Computed values

Compound & Space group & System & Functional & Remark & Result & lab value \\
\hline
Ta9Nb2 & C2/m & (110) surface, 8.9 Å film & HSE06 & - & density of states within about 0.2 eV of the Fermi level 0.877 states/eV per atom & - \\
NbIr & P4/mmm & Ni substituting for Ir, 1 in 16 & r²SCAN & - & lattice constant a 2.853 Å; lattice constant c 3.870 Å; mean distance from the doped site to its 12 nearest neighbours 2.799 Å; change in volume per atom -0.584 % & - \\
ScTa$_6$Nb$_2$ & Immm, No. 71 & - & HSE06 & - & volume 18.6 Å³/atom & - \\
NiPdIr4Si4 & C2/m & - & BEEF-vdW & - & theoretical band gap 0.00 eV & - \\
manganese aluminum (MnAl) & Pm$\bar{3}$m, No. 221 & - & HSE06 & - & density of states within about 0.4 eV of the Fermi level 0.331 states/eV per atom; spin polarisation near the Fermi level -56.42 %; largest spin moment on one atom 3.915 μB & MnAl (τ, P4/mmm): ordered moment 1.94 μB (for Mn) \\
SrLaAu3 & Cmcm & (110) surface, 7.9 Å film & vdW-DF3-opt1 & - & density of states within about 0.2 eV of the Fermi level 0.608 states/eV per atom & - \\
YbAgGe & P$\bar{6}$2m, No. 189 & - & r²SCAN & - & formation energy -0.57 eV/atom & - \\
LaScVAsO$_8$ & I$\bar{4}$m2, No. 119 & - & r²SCAN & - & formation energy -2.87 eV/atom & - \\
Sn$_2$Ge$_4$Te$_7$ & R$\bar{3}$m, No. 166 & - & LDA & - & density of states within about 0.4 eV of the Fermi level 0.436 states/eV per atom & - \\
Ti$_2$SiMoC$_4$ & P3m1, No. 156 & neutral $\mathrm{Vac_{Ti}}$ center (site 2 of 4), 48-atom supercell & r²SCAN+SOC & doubtful: the average over energy may be far from the value at the Fermi level itself, and can even change the other way & density of states within about 0.4 eV of the Fermi level 0.384 states/eV per atom & - \\
CdAl$_2$S$_3$Se & P1, No. 1 & neutral $\mathrm{S_{Se}}$ center, 35-atom supercell & vdW-DF-C09 & - & theoretical widest gap near the Fermi level 2.562 eV; theoretical gap between filled and empty levels 2.562 eV & - \\
Zr$_3$IrRh$_2$Zn$_3$ & P31m, No. 157 & neutral $\mathrm{Vac_{Rh}}$ center, supercell size: 27 atoms, reference: pure elements & r²SCAN & - & formation energy 2.61 eV & - \\
Mn$_2$Fe$_2$Co & R$\bar{3}$m, No. 166 & - & vdW-DF3-opt1 & - & volume 10.1 Å³/atom & - \\
Sc$_5$PtAu$_4$ & P4/mmm, No. 123 & - & r²SCAN+SOC & doubtful: it includes the strain energy of another functional's geometry & formation energy -0.98 eV/atom & - \\
Cs$_2$CuBrCl$_6$(1 0 0) surface & I4/mmm, No. 139 & 15.0-Å-thick slab & HSE06 & - & theoretical smallest direct gap 1.588 eV & - \\
IrAl$_3$ & P6$_3$/mmc, No. 194 & $\mathrm{Ga_{Al}}$ center (11-fold site), 16.7% Ga substitution & vdW-DF-cx & - & density of states within about 0.4 eV of the Fermi level 0.254 states/eV per atom & - \\
YSc$_5$InN$_7$ & Cm, No. 8 & neutral $\mathrm{Vac_{Sc}}$ center (site 4 of 5), 28-atom supercell & DD-RSH-CAM & doubtful: a hybrid seldom loses a moment, so this one has probably kept a false state from its start & theoretical widest gap near the Fermi level 1.389 eV; theoretical gap between filled and empty levels 0.000 eV; net spin moment of the cell 0.167 μB; largest spin moment on one atom 0.520 μB & - \\
Sc$_6$IrAg$_5$ & Immm, No. 71 & $\mathrm{Pt_{Ag}}$ center (site 1 of 3), 1 of 10 replaced & r²SCAN+SOC & - & density of states within about 0.4 eV of the Fermi level 0.681 states/eV per atom & - \\
Tl$_2$MnBr$_2$Cl$_4$ & I4/mmm, No. 139 & - & HSE06 & - & theoretical band gap 0.92 eV & - \\
KFeCl$_3$ & C2/m, No. 12 & - & HSE06 & - & largest spin moment on one atom 3.401 μB & KFeCl3 (Pnma): ordered moment 4.1 μB (for Fe, 4.2 K, neutron powder diffraction) \\
tetragonal MgAuCu2 & I4/mmm, no. 139 & (100)-oriented surface, thickness t = 7.7 Å & PBEsol & doubtful & density of states within about 0.2 eV of the Fermi level 0.325 states/eV per atom & - \\
HfAu$_5$(1 0 0) surface & C2/m, No. 12 & 13.2-Å-thick slab & BEEF-vdW & - & density of states within about 0.2 eV of the Fermi level 0.473 states/eV per atom & - \\
Ti$_3$MoRh$_2$ & P$\bar{3}$m1, No. 164 & $\mathrm{Ru_{Rh}}$ center (next to 8 Ti), 1 of 12 replaced & PBEsol & - & density of states within about 0.4 eV of the Fermi level 0.483 states/eV per atom & - \\
TiSnNbS$_6$ & Cm, No. 8 & - & LDA & - & density of states within about 0.4 eV of the Fermi level 0.371 states/eV per atom & - \\
CrPdAu2 & P4/mmm & - & r²SCAN & - & lattice constant a 4.020 Å; lattice constant c 4.006 Å & - \\
ZnAlAsSe & R3m, No. 160 & - & MACE-MPA-0 (machine-learned potential) & without LO-TO splitting & highest zone-center phonon frequency 345 cm-1 & - \\
Ta$_6$VFe & I4/mmm, No. 139 & - & r²SCAN & - & density of states within about 0.4 eV of the Fermi level 0.980 states/eV per atom & - \\
Cd$_6$Zn$_6$S$_9$Te$_2$Se & P31m, No. 157 & - & Stillinger-Weber (force field) & - & volume 23.9 Å³/atom & - \\
LaGa$_2$Al$_4$(1 0 0) surface & Cmmm, No. 65 & 4.2-Å-thick slab & TM & doubtful: it includes the strain energy of another functional's geometry & surface energy 1.17 J/m2 & - \\
orthorhombic perovskite YbVO$_3$(0 0 1) surface & - & 7.8-Å-thick slab & PBEsol & - & density of states within about 0.2 eV of the Fermi level 1.010 states/eV per atom; spin polarisation near the Fermi level 92.43 %; largest spin moment on one atom 1.110 μB & - \\
Zr4AsSeS4 & Cm & - & TM & - & density of states within about 0.4 eV of the Fermi level 0.424 states/eV per atom & - \\
Ruddlesden-Popper Ba$_2$ZrO$_4$ & I4/mmm, No. 139 & $\mathrm{Ta_{Zr}}$ center, 1 of 5 replaced & HISS & doubtful & net spin moment of the cell 0.500 μB; largest spin moment on one atom 0.214 μB & - \\